{"compound": "ordered Mg0.5Zn0.5O", "space_group": "P4/mmm", "system": "SL with (m, n) = (3, 3)", "method": "DFT (PBEsol)", "volume [Å^3/atom]": 9.6}
{"compound": "Mo2PtRh", "space_group": "Pmm2", "method": "BEEF-vdW", "volume [Å^3/atom]": 15.2}
{"compound": "HfTiCo2W2", "space_group": "Imm2", "method": "r²SCAN+rVV10", "volume [Å^3/atom]": 15.0}
{"compound": "ordered Hg0.25Cd0.75S0.25Te0.75", "space_group": "R3m", "method": "Stillinger-Weber (force field)", "volume [Å^3/atom]": 31.4}
{"compound": "IrB", "space_group": "P63/mmc", "method": "hybrid DFT (HSE06)", "volume [Å^3/atom]": 10.3}
{"compound": "Ti3MnFe2", "space_group": "P4/mmm", "method": "DFT (PBEsol)", "volume [Å^3/atom]": 12.5}
{"compound": "Sn4S2SeTe", "space_group": "Cm", "method": "DFT (r2SCAN)", "volume [Å^3/atom]": 28.2}
{"compound": "AgNCO", "space_group": "Cmcm", "system": "under biaxial strain of -2% in the (100) plane", "method": "rVV10", "volume [Å^3/atom]": 15.6}
{"compound": "ordered Sr0.5Ca0.5NbB4", "space_group": "Immm", "method": "BEEF-vdW", "volume [Å^3/atom]": 10.9}
{"compound": "NaGaGeS4", "space_group": "I-4", "method": "DFT (PBEsol)", "volume [Å^3/atom]": 23.8}
{"compound": "BeO", "space_group": "P42/mnm", "system": "+2% uniaxial strain along [110]", "method": "Tersoff (force field)", "volume [Å^3/atom]": 8.0, "observed": "unstrained BeO (P42/mnm): volume = 6.97 Å³/atom (diffraction)"}
{"compound": "CuSi2P3", "space_group": "Imm2", "system": "under biaxial strain of -1% in the (100) plane", "method": "DFT (PBEsol)", "volume [Å^3/atom]": 17.5}
{"compound": "Li3Lu2ScTe6", "space_group": "P-31m", "method": "DFT (r2SCAN)", "volume [Å^3/atom]": 27.2}
{"compound": "Rb2Au2HfS4", "space_group": "C222", "method": "DFT (PBEsol)", "volume [Å^3/atom]": 25.8}
{"compound": "Ca3CdO4", "space_group": "Pmmm", "system": "-1.5% biaxial strain in the (001) plane", "method": "PET-OMAD-S+D3(BJ) (machine-learned potential)", "volume [Å^3/atom]": 12.7}
{"compound": "HfZrSn", "space_group": "I4mm", "method": "DFT (LDA)", "volume [Å^3/atom]": 21.0}
{"compound": "Si4C3Ge", "space_group": "P-43m", "system": "pressurized to 4 GPa", "method": "MACE-MPA-0 (machine-learned potential)", "volume [Å^3/atom]": 12.5}
{"compound": "digallium trisulfide (Ga2S3)", "space_group": "R-3c", "method": "PET-OMAD-S (machine-learned potential)", "volume [Å^3/atom]": 18.0, "observed": "Ga2S3 (Cc): volume = 21.34 Å³/atom (294 K, diffraction)"}
{"compound": "bcc elemental tantalum", "system": "under biaxial strain of -0.5% in the (111) plane", "method": "DFT (PBEsol)", "volume [Å^3/atom]": 17.6, "observed": "unstrained Ta (Im-3m): volume = 18.06 Å³/atom (diffraction)"}
{"compound": "NaTbO2", "space_group": "I41/amd", "system": "under biaxial strain of -0.5% in the (001) plane", "method": "DFT (r2SCAN)", "volume [Å^3/atom]": 13.7}
{"compound": "FrBr2", "space_group": "C2/m", "method": "hybrid DFT (HSE06)", "volume [Å^3/atom]": 50.5}
{"compound": "ordered Ga0.5Al0.5N", "space_group": "R3m", "system": "pressurized to 4 GPa", "method": "DFT (PBEsol)", "volume [Å^3/atom]": 10.7}
{"compound": "rutile germanium(IV) oxide", "space_group": "P42/mnm", "method": "PBEsol+U", "volume [Å^3/atom]": 9.4, "observed": "volume = 9.26 Å³/atom (diffraction)"}
{"compound": "boron nitride (BN)", "space_group": "F-43m", "system": "[001] axis strained uniaxially by +2.4%", "method": "DFT (r2SCAN)", "volume [Å^3/atom]": 6.0, "observed": "unstrained BN (F-43m): volume = 5.91 Å³/atom (diffraction)"}
{"compound": "CoSn", "space_group": "P21/m", "method": "r²SCAN+rVV10", "volume [Å^3/atom]": 15.6}
{"compound": "Ti2AlC", "space_group": "R3m", "method": "OFR2", "volume [Å^3/atom]": 13.7}
{"compound": "Ba2AgCuTe2F2", "space_group": "P-4m2", "method": "DFT (PBEsol)", "volume [Å^3/atom]": 23.0}
{"compound": "Hf2Pb", "space_group": "I4/mcm", "method": "DFT (r2SCAN)", "volume [Å^3/atom]": 23.0}
{"compound": "ordered LaAl0.75Ga0.25O3", "space_group": "P-1", "method": "r²SCAN+rVV10", "volume [Å^3/atom]": 11.0}
{"compound": "Ta3Ge5As", "space_group": "C2", "method": "PET-MAD-S 1.6 (machine-learned potential)", "volume [Å^3/atom]": 16.0}
{"compound": "ordered Ga0.5Al0.5BSb2", "space_group": "Amm2", "method": "DFT (PBEsol)", "volume [Å^3/atom]": 23.0}
{"compound": "nickel thiogallate (NiGa2S4)", "space_group": "C2/m", "system": "[010] axis strained uniaxially by -4.5%", "method": "r²SCAN+rVV10", "volume [Å^3/atom]": 18.9}